Calculated properties

| compound | space group | system | functional | remark | result | expt. |
|---|---|---|---|---|---|---|
| ScZr3Si4 | Imm2 | - | rVV10 | - | electronic density of states near the Fermi level (within about 0.2 eV) 0.445 states/eV per atom | - |
| NiCO3 | R-3c | -0.5% biaxial strain in the (0001) plane | r²SCAN | - | theoretical band-gap energy 2.98 eV | - |
| Si7C4Ge3 | Cm | +3% uniaxial strain along [001], other dimensions held | PBE | - | average nearest-neighbor distance ⟨d_NN⟩ 2.038 Å; smallest first-neighbour distance of silicon 1.918 Å; maximum distance from Si to its first-shell neighbors 2.056 Å | - |
| Ag2CuSn | P2_1/m | (001)-plane biaxial strain: +1% | PBEsol | - | cell length a 4.927 Å; b lattice parameter 4.615 Å; c 5.920 Å; calculated density 9.819 g/cm³; average nearest-neighbor distance ⟨d_NN⟩ 2.750 Å; smallest first-neighbour distance of silver 2.718 Å | - |
| Fe9Co7 | Pm-3m | -2.4% uniaxial strain along [110] | PBE | - | electronic density of states near the Fermi level (within about 0.4 eV) 0.640 states/eV per atom; spin polarisation near the Fermi level -45.06 %; highest spin moment of any atom 2.753 μ_B; longitudinal stress in uniaxial tension (+) or compression (−) -6.434 GPa | - |
| K2ReCl3Br3 | R3m | +1.5% shear deformation between [0001] and [1-100] | MACE-MPA-0 (machine-learned potential) | - | strain energy per atom 0.086 meV atom⁻¹; τ_shear 0.081 GPa | - |
| ZrCuAl2 | P4/nmm | - | PET-OMat-S (machine-learned potential) | - | formation energy from the elements -0.31 eV atom⁻¹ | - |
| TaS2 (tantalum disulfide) | - | 2D slab, both in-plane lattice constants changed by +1.5% | PBE | - | electronic density of states near the Fermi level (within about 0.2 eV) 0.757 states/eV per atom; strain energy per atom 7.254 meV atom⁻¹; mean in-plane stress (σ_xx + σ_yy)/2 (negative in compression) 2.285 N/m | - |
| BiF3 | Fm-3m | - | PBE | without LO-TO splitting | maximum zone-center phonon frequency (no LO-TO splitting) 331 cm⁻¹ | - |
| KFe2S6 | Fd-3m | under an applied pressure of 8 GPa | LAK | not the ground state | net spin moment 0.53 μ_B/atom | - |
| InBPAs | P3m1 | - | PET-OMAD-S (machine-learned potential) | - | formation energy from the elements 0.13 eV atom⁻¹ | - |
| TiSeTe | - | 2D slab | PBEsol | - | average nearest-neighbor distance ⟨d_NN⟩ 2.592 Å; thickness t measured between outermost atomic centres 3.805 Å; cell length a 3.464 Å; b lattice parameter 6.162 Å; avg. NN distance at the Ti site (6 neighbors) 2.659 Å | - |
| HfCl4 | P2/c | - | PBE+D3(BJ) | - | cell length a 6.310 Å; b lattice parameter 7.385 Å; c 6.176 Å; calculated density 3.900 g/cm³; average nearest-neighbor distance ⟨d_NN⟩ 2.376 Å; conventional unit cell angle β 108.6 degrees | a = 6.327, b = 7.377, c = 6.2 Å (diffraction, on the paper's own axes), density 3.9 g/cm³ |
| GeSi2P4 | P2_1/m | (100)-plane biaxial strain: +1.2% | PBEsol | - | strain energy per atom 2.102 meV atom⁻¹; average in-plane normal stress (+ tensile, − compressive) 1.332 GPa | - |
| ordered Ga0.375Al0.625As | P3m1 | (11-20)-plane biaxial strain: -1.2% | PBE0@PBE | - | theoretical lowest direct band-gap energy E_dir 2.237 eV | - |
| rutile cobalt fluoride | - | (001)-plane biaxial strain: -3% | PBEsol | - | net spin moment 0.00 μ_B/atom | - |
| AgTaO3 | Pm-3m | -3% biaxial strain in the (001) plane, other dimensions held | r²SCAN | - | strain energy per atom 46.20 meV atom⁻¹; average in-plane normal stress (+ tensile, − compressive) -20.78 GPa | - |
| TiPtS2Se2 | C2/m | - | PBE+D3(BJ) | - | volume per atom 19.5 Å^3/atom | - |
| NbSSe | P-6m2 | [0001] axis strained uniaxially by -3% | PBE+D3(BJ) | doubtful | electronic density of states near the Fermi level (within about 0.4 eV) 0.696 states/eV per atom | - |
| PbBe3O4 | P-62c | - | r²SCAN | doubtful | direction-averaged hole mass m_h (harmonic mean) 2.124 m0 | - |
| Ba2BiTaO6 | I4/m | [001] axis strained uniaxially by -1.2% | r²SCAN | - | volume per atom 15.7 Å^3/atom | - |
| galena (PbS) | Fm-3m | started as rocksalt | PET-MAD-S 1.6 (machine-learned potential) | - | Voigt–Reuss–Hill shear modulus 27.54 GPa; VRH Young's modulus 71.12 GPa; elastic stiffness constant C11 130.9 GPa; elastic stiffness constant C12 19.63 GPa; elastic stiffness constant C44 16.49 GPa; isotropic Poisson ratio (VRH) 0.291 | shear modulus 33 GPa (cubic, polycrystal, 293 K, isotropic average from single-crystal data), Young's modulus 83.3 GPa (galena), C11 127 GPa (rock salt, 300 K), C12 29.8 GPa (cubic), C44 23 GPa (300 K), Poisson's ratio 0.28 (galena, isotropic mean value for mineral) |
| GaAlAs2 | P-4m2 | -1.5% biaxial strain in the (001) plane | HSE06@PBE | - | theoretical lowest direct band-gap energy E_dir 2.044 eV | - |
| GeS | - | sheet | PBEsol | - | direction-averaged hole mass m_h (harmonic mean) 0.187 m0 | - |
| ScInN2 | R-3m | - | PET-OMat-S (machine-learned potential) | - | Voigt–Reuss–Hill shear modulus 94.38 GPa; VRH Young's modulus 240.2 GPa; elastic stiffness constant C11 342.0 GPa; elastic stiffness constant C12 107.1 GPa; elastic stiffness constant C13 92.45 GPa; elastic stiffness constant C33 320.2 GPa | - |
| Co2PdPtCu4 | P4mm | (001)-plane biaxial strain: +1.5% | EAM (force field) | - | volume per atom 12.5 Å^3/atom | - |
| MgInAlO4 | R3m | [1-100] axis strained uniaxially by +1% | PBEsol | - | average strain perpendicular to the loading direction -0.328 % | - |
| ordered Ge0.4Si0.6C | P3m1 | (0001)-plane biaxial strain: +1.5% | PET-OMat-S (machine-learned potential) | - | volume per atom 11.5 Å^3/atom | - |
| CsSnF3 (cesium tin fluoride) | Pm-3m | - | PW91 | - | theoretical band-gap energy 1.75 eV | - |
| Bi2Te3 | - | sheet | r²SCAN | - | average in-plane Young's modulus Y_2D 27.37 N/m | - |
| Mo3NiC2 | P63/mmc | - | PBE | - | volume per atom 11.9 Å^3/atom | - |
| 51R-silicon carbide | - | - | LAK | doubtful: it includes the strain energy of another functional's geometry | formation energy from the elements -0.30 eV atom⁻¹ | SiC (β, cubic, F-43m): formation enthalpy -65.3 kJ/mol (298 K) |